Simulation summary

LBO (LiB₃O₅) was studied in r2SCAN, where its lattice constant a equals 8.381 Å, its lattice constant b equals 7.341 Å and its lattice constant c equals 5.184 Å. Experimentally, it has a = 8.46, b = 7.381, c = 5.17 Å (248 K, diffraction, on the paper's own axes).

Within AM05, rock salt NaH is found to have a formation energy of -0.2 eV per atom. In experiments on it, the formation enthalpy is -14 kcal/mol (rock-salt).

NaCl-type KBr was studied in HSE06, where its elastic constant C33 equals 32.7 GPa, its elastic constant C44 equals 5.4 GPa and its elastic constant C66 equals 5.4 GPa. In experiments on it, the C44 is 5.07 GPa (cubic, single crystal, 298 K).

Within HSE06, VLaI₅O₁₆ (space group P2₁/c) is found to have a calculated band gap of 3.7 eV.

Within r2SCAN+D4, BiCsGeS₄ (space group P2₁/c) is found to have a calculated band gap of 2.2 eV. Measurements on BiCsGeS4 (monoclinic) find a band gap of 2.28 eV.

orthorhombic PdSe₂ was studied in PBE0, where its formation energy equals -0.4 eV per atom.

rock salt CsF (space group Fm3̄m) was studied in revPBE, where its isotropic shear modulus equals 7.95 GPa, its isotropic Young's modulus equals 20.4 GPa, its isotropic Poisson's ratio equals 0.284, its elastic constant C11 equals 26.2 GPa, its elastic constant C12 equals 10.6 GPa and its elastic constant C13 equals 10.6 GPa. In the lab, it shows a shear modulus of 9.61 GPa (NaCl structure, polycrystal, 298 K, Voigt-Reuss-Hill average of single-crystal constants, from single-crystal elastic constants), a Young's modulus of 25.41 GPa (NaCl structure, polycrystal, 298 K, Voigt-Reuss-Hill average of single-crystal constants, from single-crystal elastic constants), a Poisson's ratio of 0.323 (NaCl structure, polycrystal, 298 K, Voigt-Reuss-Hill average of single-crystal constants, from single-crystal elastic constants), a C11 of 50.8 GPa (300 K) and a C12 of 13.8 GPa (NaCl structure).

zircon-type VTbO₄ was studied in PBEsol, where its isotropic shear modulus equals 50.7 GPa, its isotropic Young's modulus equals 136 GPa, its isotropic Poisson's ratio equals 0.339, its elastic constant C11 equals 254 GPa, its elastic constant C12 equals 49.6 GPa and its elastic constant C13 equals 88.0 GPa. When it is measured, the C11 is 240 GPa and the C12 is 55 GPa.